Simulation summary

K2NiF4-type Ca2SiO4 (I4/mmm), +1.5% shear strain between [001] and [100] / HSE / lowest ω_opt(Γ) (< 0 if imaginary) 197.7 cm⁻¹
BaCu2Ga2 (I4/mmm) / HSEsol / near-Fermi-level density of states (DOS, window half-width ≈ 0.2 eV) 0.399 states/eV per atom
AlGa2NAs2 (Imm2), +0.75% uniaxial strain along [100] / GGA-PBEsol (remark: without LO-TO splitting) / maximum zone-center phonon frequency (no LO-TO splitting) 469 cm⁻¹
Ga3AlN3As (P3m1) / r²SCAN / lattice constant a 3.339 Å / length of lattice vector c 11.22 Å / density 5.412 g/cc / mean nearest-neighbour distance 2.011 Å
dihafnium sulfide (P6_3/mmc) / MACE-MPA-0 (machine-learned potential) (remark: without LO-TO splitting) / maximum zone-center phonon frequency (no LO-TO splitting) 277 cm⁻¹
In5GaSb6 (P-4m2) / PET-MAD-S 1.6 (machine-learned potential) / lowest ω_opt(Γ) (< 0 if imaginary) 34.10 cm⁻¹ / mean κ_lat (T = 300 K) 10.80 W/(m K) / 300 K lattice thermal conductivity (LTC) transverse to the c axis 11.47 W/(m K) / c-axis lattice thermal conductivity at 300 K 9.481 W/(m K) / mean phonon thermal conductivity κph at 300 K, excluding phonon-isotope scattering 10.87 W/(m K)
kesterite Cu2ZnSnSe4 (I-4), +1% biaxial strain in the (100) plane, other dimensions held / GGA-PBEsol / calculated band gap 0.00 eV [lab value: unstrained Cu2ZnSnSe4 (I-4): band gap 1.05 eV (single crystal, electrolyte electroreflectance)]
MgPb2SnSe4 (P2/m) / HSE / calculated band gap 0.18 eV
YHfAs (P4/nmm) / r²SCAN-L / formation energy -0.96 eV per atom
NbHf3C4 (Pmmm) / LDA / near-Fermi-level density of states (DOS, window half-width ≈ 0.2 eV) 0.224 states/eV per atom
CsRbSi2H4 (P1) / mBEEF / atomic volume 27.3 Å³ per atom
NaRbBi2O4 (C2) / GGA-PBEsol (remark: without LO-TO splitting) / maximum zone-center phonon frequency (no LO-TO splitting) 533 cm⁻¹
Ba3SiO5 (I4/mcm) / r²SCAN+D3(BJ) / atomic volume 16.5 Å³ per atom [lab value: volume 16.62 Å³/atom (diffraction)]
BeZn2Te3 (P3m1), at 0.5 GPa / r²SCAN / lowest ω_opt(Γ) (< 0 if imaginary) 41.44 cm⁻¹
CdZn2S3 (I-4m2), +3% biaxial strain in the (001) plane, other dimensions held / r²SCAN / mean nearest-neighbour distance 2.423 Å / minimum first-shell distance around Zn 2.393 Å / longest Zn bond length in the first coordination shell 2.398 Å
Ta10CoIr (C2/m) / PET-OMat-S (machine-learned potential) / K0 206 GPa
NiZn2Al6 (P-62m) / HISS / K0 91 GPa
HfTiMn4 (F-43m) / RPA@PBEsol (remark: doubtful: it includes the strain energy of another functional's geometry) / formation energy -0.25 eV per atom
VFeP (P6_3/mmc) / PET-OMat-S (machine-learned potential) / C44 13.79 GPa / Hill-averaged Poisson ratio 0.434 / longitudinal wave velocity of the polycrystalline aggregate 6.254 km s⁻¹ / transverse acoustic velocity vT in polycrystalline form 2.137 km s⁻¹ / elastic Debye temperature θD 322.4 K
tungsten digermanide (I4/mmm), +1.5% uniaxial strain along [100], other dimensions held / HSE (remark: without LO-TO splitting) / maximum zone-center phonon frequency (no LO-TO splitting) 281 cm⁻¹
aluminum nitride (P6_3/mmc) / HSE12 / calculated smallest direct gap 7.178 eV [lab value: AlN (F-43m): smallest direct gap 5.93 eV (film, spectroscopic ellipsometry)]
La2Zn2AsSbO2 (P4mm) / r²SCANh / calculated band gap 1.06 eV
pyrite-type SiN2, +0.5% uniaxial strain along [110] / r²SCAN+D3(BJ) / atomic volume 7.3 Å³ per atom
SnPtS2Se2 (P-3m1), -1% biaxial strain in the (0001) plane / rev-vdW-DF2 / atomic volume 22.4 Å³ per atom
CsNaLiTaS4 (I-4) / GGA-PBEsol / hole effective mass (harmonic mean over directions) 1.416 m_e / Hill shear modulus 9.66 GPa / VRH-averaged elastic modulus E 25.61 GPa / maximum zone-centre vibrational frequency of the computational cell 429.9 cm⁻¹ / mixing energy relative to CsNa2TaS4 and CsLi2TaS4 in the I-42m structure -8.900 meV per atom / Hill-averaged Poisson ratio 0.326
NaIrTe2 (P-3m1) / HISS / calculated band gap 1.56 eV
NiAu2Zn3 (P4/mmm) / SevenNet-0 (machine-learned potential) / Hill shear modulus 6.21 GPa / VRH-averaged elastic modulus E 18.32 GPa / C11 127.4 GPa / C12 116.6 GPa / C13 118.1 GPa / C33 131.5 GPa
InF3 (R-3c) / GGA-PBEsol (remark: doubtful) / Hill-averaged Poisson ratio 0.059
SrCaGaSbO6 (I-4) / r²SCAN+D3(BJ) / maximum zone-centre vibrational frequency of the computational cell 794.6 cm⁻¹
Ga5AlN6 (Cmmm), -1% biaxial strain in the (001) plane / MACE-MPA-0 (machine-learned potential) / energy difference ΔE with respect to the unstrained lattice 1.775 meV per atom / mean in-plane stress (negative in compression) -3.068 GPa
BaAs2Bi (C2/m) / LDA (remark: without LO-TO splitting) / maximum zone-center phonon frequency (no LO-TO splitting) 223 cm⁻¹
InAl4Sb5 (Imm2), +1.5% biaxial strain in the (001) plane / GGA-PBEsol (remark: doubtful) / static k value 14.6